DFT results

We ran PET-OMat-S+D3(BJ) (machine-learned potential) on C10H8I2N2Pt (No. 15) (under an applied pressure of 0.5 GPa) (remark: doubtful: it relaxed to a cell whose proportions differ from the given one's by over 8%) and found that its V/N is 12.0 A^3/atom. In the lab, C10H8I2N2Pt (C2/c) at ambient pressure shows a volume of 13.24 Å³/atom (295 K, diffraction).
When ZnPb2S2Se (No. 36) is calculated with evGW0@PBEsol, the calculated minimum direct energy gap is 2.067 eV.
When Ni2Co3Fe3 (No. 71) is calculated with DFT-PBEsol, the net spin moment is 1.80 μB per atom.
When Al5Ga2P4As3 (No. 160) (biaxially strained by +0.5% in the (10-10) plane) is calculated with DFT-HSE06, the V/N is 21.6 A^3/atom.
We ran mBEEF on Ga5AsSb4 (No. 82) and found that its calculated electronic band gap is 0.26 eV. Experiment gives GaAs0.2Sb0.8 (alloy, F-43m) a band gap of 0.68 eV (polycrystal, 300 K, optical).
When VIn3O6 (R3) (spins alternating (0001) planes) is calculated with DFT-PBEsol, the mass per unit volume is 6.785 g/cm3 and the mean nearest-neighbour (NN) spacing is 2.046 Å.
We ran DFT-PBEsol on silver aluminum selenide (No. 72) and found that its m_e* is 0.19 m_0.
We ran DFT-HSE06 on Cu2InAlSe4 (C2) (remark: doubtful: it includes the strain energy of another functional's geometry) and found that its E − E(I-42m ordering) is -2.615 meV per atom.
We ran DFT-r2SCAN on HfSe (No. 194) (same cell size and shape as TiSe) and found that its average DOS within approximately ±0.2 eV of the Fermi level is 0.376 states/eV per atom and its mean Fermi speed is 4.501 10⁵ m/s.
When Rh8Fe2NbZrMg4 (No. 139) is calculated with PET-OMat-S (machine-learned potential), the bulk modulus is 158 GPa.
When Ag3KRb2Sb2 (No. 166) (biaxially strained by -1% in the (10-10) plane) is calculated with DFT-PBEsol, the strain energy is 0.630 meV per atom and the average of the two in-plane principal stresses (tension taken as positive) is -0.313 GPa.
When C18H4Cl4N4S4 (No. 2) (under an applied pressure of 2 GPa) is calculated with PET-MAD-S 1.6+D3(BJ) (machine-learned potential), the V/N is 12.2 A^3/atom. When C18H4Cl4N4S4 (P-1) at ambient pressure is measured, the volume is 13.47 Å³/atom (93 K, diffraction).
We ran SCAN on CoMo2 (No. 140) and found that its calculated electronic band gap is 0.00 eV.
We ran SevenNet-l3i5 (machine-learned potential) on Fe7Co (Fm-3m) and found that its formation energy per atom is -0.04 eV/atom.
When W3MoTe8 (No. 44) (biaxially strained by -2% in the (010) plane) is calculated with PBE0, the calculated minimum direct energy gap is 2.024 eV.
We ran DFT (LDA) on C20H17N3O3 (P1) (at 2 GPa) and found that its calculated electronic band gap is 2.74 eV.
We ran MACE-MPA-0 (machine-learned potential) on NiPtHf2Ge2 (No. 160) (same cell size and shape as Ti2PtNiGe2) and found that its arithmetic mean of the Voigt and Reuss shear moduli is 73.77 GPa, its Hill-averaged Young's modulus is 201.5 GPa, its c11 is 342.3 GPa, its c12 is 200.8 GPa, its c13 is 196.0 GPa and its c33 is 377.8 GPa.
When FePdS2 (P-6m2) (at 8 GPa) is calculated with DFT-PBEsol (remark: doubtful), the net spin moment is 0.13 μB per atom.
We ran r²SCAN+rVV10 on MoHfSe3Te (No. 156) and found that its c44 is 15.36 GPa and its Poisson's ratio (Voigt–Reuss–Hill average) is 0.200.
We ran DFT-r2SCAN on ReSTe (No. 216) and found that its calculated electronic band gap is 0.25 eV.
We ran r²SCAN-L on B2PAs (No. 160) and found that its hole effective mass (harmonic mean over directions) is 0.256 m_0.
When WZr8 (No. 139) (biaxially strained by +1% in the (001) plane) is calculated with HSE12, the average DOS within approximately ±0.2 eV of the Fermi level is 1.153 states/eV per atom.
When NiPtCo4 (No. 25) is calculated with PBEsol+DMFT, the long-time d-shell moment in the paramagnet (maximum over sites) is 0.946 μB, the maximum instantaneous local moment of a d shell is 1.670 μB and the quasiparticle mass renormalisation is 2.318.
We ran DFT (LDA) on SnZr2S4Te2 (No. 8) (remark: doubtful: it includes the strain energy of another functional's geometry) and found that its formation energy per atom is -0.98 eV/atom.
We ran mBEEF on Ga2Ti5C3 (No. 166) (remark: doubtful: it includes the strain energy of another functional's geometry) and found that its formation energy per atom is -0.88 eV/atom.
We ran DFT-r2SCAN on W6NbTa (No. 65) and found that its formation energy per atom is -0.08 eV/atom.
We ran LMBJ on PbZnP2 (No. 39) (remark: doubtful: the gap is so narrow that the bands may be inverted) and found that its hole effective mass (harmonic mean over directions) is 0.145 m_0.
When Sn2AuSr (No. 63) (under uniaxial strain of +2% in the [100] direction) is calculated with vdW-DF-cx, the calculated electronic band gap is 0.00 eV.
When Pd2MnSc (No. 123) is calculated with PBEsol+SOC, the net spin moment is 0.96 μB per atom.
We ran DFT-r2SCAN on TaAl2C2 (No. 71) (under an applied pressure of 4.5 GPa) and found that its distance from Ta to its farthest first-shell neighbor is 2.170 Å and its volumetric strain is -2.223 %.
When Sc2ZnAl (P4/mmm) is calculated with DFT-HSE06, the calculated electronic band gap is 0.00 eV.
When PdPt3Se8 (No. 166) (shear strain of +1.8% between the [11-20] and [0001] directions) is calculated with r²SCAN+D3(BJ), the average DOS within approximately ±0.4 eV of the Fermi level is 0.132 states/eV per atom, the strain energy is 0.178 meV per atom and the shearing stress (τ) is 0.135 GPa.